First-principles data

1. Pt2CuLi (space group Fm-3m, #225): PET-MAD-S 1.6 (machine-learned potential) average volume per atom 13 Å^3/atom
2. B4P3N (space group Imm2): rVV10 average volume per atom 15 Å^3/atom
3. BiSeBr (space group P63mc, #186), +1.5% biaxial strain in the (0001) plane: PET-MAD-S 1.6+D3(BJ) (machine-learned potential) average volume per atom 32 Å^3/atom
4. LaPdGaSn (space group R3m, #160): PET-OMAD-S (machine-learned potential) average volume per atom 23 Å^3/atom
5. Sr2SiF8 (space group C2/m, #12): PBEsol average volume per atom 14 Å^3/atom
6. GaAl3P2As2 (space group Pmm2), at 6 GPa: r2SCAN average volume per atom 20 Å^3/atom
7. SnGeSi2O8 (space group Immm): PET-OMAD-S (machine-learned potential) average volume per atom 9 Å^3/atom
8. InSnBi (space group F-43m, #216): PBEsol+D3(BJ) average volume per atom 31 Å^3/atom
9. CsRb2InCl6 (space group R3, #146): HSE06 average volume per atom 37 Å^3/atom
10. Li2CdSiSeTe3 (space group Cm, #8): r2SCAN average volume per atom 29 Å^3/atom
11. FrCsAgScCl6 (space group F-43m): r²SCAN+rVV10+SOC average volume per atom 28 Å^3/atom
12. SrLa2SnO6 (space group R-3, #148), -4.5% uniaxial strain along [11-20]: r2SCAN average volume per atom 15 Å^3/atom
13. Pd5Hg (space group C2/m, #12): r²SCAN+D3(BJ)-ATM+SOC average volume per atom 16 Å^3/atom
14. TiSe (space group P63/mmc, #194), -0.5% uniaxial strain along [0001]: HSE06 average volume per atom 17 Å^3/atom; vs expt.: unstrained TiSe (P63/mmc): volume = 17.06 Å³/atom (diffraction)
15. RuPt4 (space group R-3m, #166): r2SCAN average volume per atom 15 Å^3/atom
16. FeIn3 (space group P42/mnm, #136): PBEsol average volume per atom 20 Å^3/atom